First-principles data

Crystal	Symmetry	Theory	Energy of formation [eV per atom]	experiment
Cu2CdCa3O6	P2/m, no. 10	LDA	-2.1	-
Sn4GeSi7	Cm, no. 8	PET-OMat-S (machine-learned potential)	0.2	-
InMnNi2	Pm-3m, no. 221	SevenNet-0 (machine-learned potential)	-0.1	InMnNi2 (Fm-3m): formation enthalpy -97.99 kJ/mol (298 K, direct reaction calorimetry)
TiNbSr2O6	P4/mmm, no. 123	PBE	-3.0	-